indium monotelluride (InTe), isolated sheet | DFT-r2SCAN | theoretical direct band gap 1.923 eV
SnGeSi₂O₈ (C2, monoclinic) | HSE06@PBE | theoretical direct band gap 5.148 eV
MgScGaO₄ (R3m, rhombohedral), [0001] axis strained uniaxially by +3% | TPSS | theoretical direct band gap 3.097 eV
lithium calcium silicate (Li₂CaSiO₄) (P3₁21, trigonal) | PBE0@PBE | theoretical direct band gap 7.685 eV
silver carbonate (Ag₂CO₃) (C2/c, monoclinic), keeping the K₂CO₃ lattice | r2SCAN+D3(BJ) | theoretical direct band gap 0.869 eV
MgZn₃O₄ (Cm, monoclinic), biaxially strained by +4.5% in the (001) plane | GW (G0W0@PBEsol) | theoretical direct band gap 2.292 eV; vs experimental value: MgZn3O4 (alloy, P63mc): band gap = 3.83 eV (film, optical absorption)
AlIn₃As₄ (P-43m, cubic), under +3% shear between [110] and [001] | DFT-HSE06 (remark: doubtful: the step to a band edge, which was taken from another method's bands, may not hold here) | theoretical direct band gap 0.701 eV
Zr3Ge3N8 (R3) | DFT-PBEsol | theoretical direct band gap 1.224 eV
strontium titanate (SrTiO₃) (P4mm, tetragonal) | DFT-HSE06 | theoretical direct band gap 3.804 eV; vs experimental value: SrTiO3 (cubic perovskite): smallest direct gap = 3.75 eV (Γ-Γ)
cadmium telluride (CdTe) | HSE06@PBE | theoretical direct band gap 1.440 eV; vs experimental value: band gap = 1.44 eV (298 K)
lead chloride (PbCl₂), isolated sheet, biaxial in-plane strain ε = +1.5% | DFT-HSE06 | theoretical direct band gap 4.768 eV
InAlN₂ (P3m1, trigonal), biaxially strained by +1.5% in the (0001) plane, cell otherwise fixed | AM05 | theoretical direct band gap 0.877 eV; vs experimental value: Al0.5In0.5N (alloy, wurtzite, P63mc): optical gap = 2.56 eV (film, sputtered on sapphire, degenerate n-type 10^20-10^21 cm-3, Burstein-Moss shifted)
InGa₃O₆ (Cm, monoclinic), biaxially strained by +1% in the (010) plane, cell otherwise fixed | DFT-PBEsol | theoretical direct band gap 1.674 eV; vs experimental value: In0.5Ga1.5O3 (alloy, monoclinic beta-Ga2O3 type (dominant), C2/m): band gap = 4.55 eV (film)
WMoS3Se (P3m1) | GLLB-SC | theoretical direct band gap 1.356 eV
Sc3In2Al3N8 (Cm), Cm order with 67% unlike pairs | HSEsol | theoretical direct band gap 3.230 eV
MgZnSi2N4 (Pc), at 10 GPa | HSE06@PBE | theoretical direct band gap 5.983 eV
KNbSe₃ (R3m, rhombohedral), under 3 GPa | revPBE (remark: doubtful: the gap is so narrow that the bands may be crossed or inverted) | theoretical direct band gap 0.673 eV
cesium silver indium chloride (Cs₂AgInCl₆) (Fm-3m, cubic), keeping the Cs₂AgInBr₆ lattice | DFT-HSE06 | theoretical direct band gap 2.777 eV
In₃GaO₆ (R3, rhombohedral), biaxially strained by -3% in the (0001) plane, cell otherwise fixed | HSE06@PBE | theoretical direct band gap 3.117 eV
Sn₃GeTe₄ (R3m, rhombohedral), biaxially strained by -1.2% in the (10-10) plane | GW (G0W0@PBE) (remark: doubtful: the gap is so narrow that the bands may be crossed or inverted) | theoretical direct band gap 0.057 eV
Ca2OsH6 (Fm-3m) | HSE06@PBE | theoretical direct band gap 4.048 eV
ZnPb3O4 (P4mm), +1% uniaxial strain along [100] | HSE06@PBE | theoretical direct band gap 2.788 eV
CdHgS₂ (P3m1, trigonal) | optB88-vdW | theoretical direct band gap 0.264 eV
indium nitride (InN), under 4.5 GPa | DFT-HSE06 | theoretical direct band gap 0.859 eV; vs experimental value: InN (P63mc) at ambient pressure: band gap = 0.7 eV (300 K, direct)
ilmenite-type magnesium metastannate | GW (G0W0@PBE) | theoretical direct band gap 4.990 eV
WMoSe₄ (P-6m2, hexagonal) | HSEsol | theoretical direct band gap 1.723 eV; vs experimental value: WMoSe4 (alloy, P63/mmc): smallest direct gap = 1.6 eV (80 K, reflectance)
MgSnO₂ (P4/nmm, tetragonal) | r2SCAN+rVV10 | theoretical direct band gap 2.274 eV
HfZrSe4 (P21/m) | DFT-PBEsol | theoretical direct band gap 0.819 eV
AuLi5Cl6 (R3) | revPBE | theoretical direct band gap 2.807 eV
zinc-blende boron phosphide (F-43m, cubic), biaxially strained by +1.5% in the (001) plane | GW (G0W0@PBEsol) | theoretical direct band gap 4.044 eV; vs experimental value: BP (F-43m): smallest direct gap = 4.25 eV (film, photo- and electroreflectance)
delafossite CuAlO2 (R-3m), +2.4% biaxial strain in the (0001) plane | PBEsol0 | theoretical direct band gap 4.911 eV
cubic PbZrO3 (Pm-3m), at 12 GPa | DFT-PBE | theoretical direct band gap 2.466 eV